DFT results

With PBE+D3(BJ), we obtain for Mg2 O3 Zn1 (P-3m1) (biaxial ε∥ = +3%, (0001) plane) a calculated band gap of 2.9 eV.
With revPBE, we obtain for a nanosheet of As2 Br2 Ti1 Zr1 a calculated band gap of 0.0 eV.
Calculations on Ga1 In2 N5 Sc2 (R3m) (+3% uniaxial strain parallel to [0001]) with DFT-r2SCAN yield a calculated band gap of 1.2 eV.
Calculations on Au3Ag2Cu2Sn2 (P3m1) with revPBE yield a calculated band gap of 0.0 eV.
With DFT-PBEsol, we obtain for Al2 C3 Zr5 (R-3m) (biaxial ε∥ = +1.6%, (11-20) plane) a calculated band gap of 0.0 eV.
With GW (G0W0@PBE), we obtain for cubic ZrO2 (Fm-3m) a calculated band gap of 4.7 eV. As measured, ZrO2 (Fm-3m) has a band gap of 5.7 eV (cubic).
With GW (G0W0@PBEsol), we obtain for B2 Mg1 O6 Zr1 (R-3) a calculated band gap of 6.8 eV.
With DFT (LDA), we obtain for a sheet of GeIn2STe3 (on the lattice of GeAs2STe3) a calculated band gap of 0.0 eV.
Calculations on trigonal Te (+1.5% uniaxial strain parallel to [11-20]) with PBE0 (remark: doubtful: the step to a band edge, which was taken from another method's bands, may not hold here) yield a calculated band gap of 1.0 eV. Measurements on unstrained Te (P3221) find a band gap of 0.33 eV.
Calculations on a nanosheet of Bi2 Se3 (biaxial in-plane strain ε = +2%) with GLLB-SC yield a calculated band gap of 1.6 eV.
Calculations on LaPb2TaO6 (C2/m) (+2.4% biaxial strain in the (001) plane) with HSE06@PBE yield a calculated band gap of 2.9 eV.
Calculations on Co1 Mn2 Ni1 P2 (Pmn21) with DFT (LDA) yield a calculated band gap of 0.0 eV.
Calculations on C6 Ge1 Si5 (P31m) (+1% (10-10) biaxial strain, out-of-plane dimension fixed) with DFT-HSE06 yield a calculated band gap of 3.2 eV.
Calculations on wurtzite AlAs (P63mc) with mBJ yield a calculated band gap of 2.4 eV. In the lab, AlAs (zinc blende, F-43m) shows a band gap of 2.2 eV (300 K).
With PBEsol0, we obtain for cubic PbTiO3 (Pm-3m) a calculated band gap of 3.4 eV.
With DFT-HSE06, we obtain for a nanosheet of S4 Sn1 Ti1 a calculated band gap of 0.8 eV.
Calculations on Li2CdPb (Fm-3m) with DFT-r2SCAN yield a calculated band gap of 0.0 eV.
With PBE0@PBE, we obtain for B2 Ba3 N4 (P212121) a calculated band gap of 4.3 eV.
With DFT-PBEsol, we obtain for Cu1 Sb2 Si1 (P4/mmm) (pressurized to 6 GPa) a calculated band gap of 0.0 eV.
Calculations on Ga1 In3 S6 (R3) (+3% (0001) biaxial strain, out-of-plane dimension fixed) with DFT (LDA) yield a calculated band gap of 0.0 eV.
With BLYP, we obtain for Fe2 Sn1 (Cmmm) a calculated band gap of 0.0 eV.
With PBE+D3, we obtain for O2 Sn1 (Fd-3m) a calculated band gap of 1.7 eV. Experimentally, O2 Sn1 (P42/mnm) has a band gap of 3.3 eV (powder, diffuse-reflectance absorption edge).
With HSE06@PBE, we obtain for Ba1 O6 Sr1 Zr2 (Cmcm) (biaxial ε∥ = +1.6%, (001) plane) a calculated band gap of 5.2 eV.
Calculations on Ag1 F3 Rb1 (Pm-3m) (relaxed from Cmmm) with PBE+D3(BJ) yield a calculated band gap of 0.0 eV.
Calculations on VMoSSeTe2 (P3m1) with SCAN yield a calculated band gap of 0.0 eV.
With r2SCAN+rVV10, we obtain for Bi1 O3 Sc1 (Pmm2) a calculated band gap of 0.8 eV.
Calculations on B2 Te5 (I4/m) with DFT-PBEsol yield a calculated band gap of 0.6 eV.
With HSEsol, we obtain for Cd1 O3 Sn1 (R32) a calculated band gap of 2.0 eV. Measurements on Cd1 O3 Sn1 (perovskite) find a band gap of 3.0 eV.
Calculations on Bi1 Sb1 Se3 (Cc) with DFT-PBE yield a calculated band gap of 0.7 eV.
With rSCAN, we obtain for Al1 Bi1 Ga1 P1 (Pmm2) (fixed GaAlAsBi cell) a calculated band gap of 0.0 eV.
Calculations on GaS (P63mc) (on the lattice of GaSe) with HSE06@PBE yield a calculated band gap of 1.6 eV. Experimentally, unstrained GaS (P63/mmc) has a band gap of 2.5 eV.
Calculations on Ga2 Ge2 O5 (P-3m1) (pressurized to 1 GPa) with GW (G0W0@PBE) yield a calculated band gap of 1.0 eV.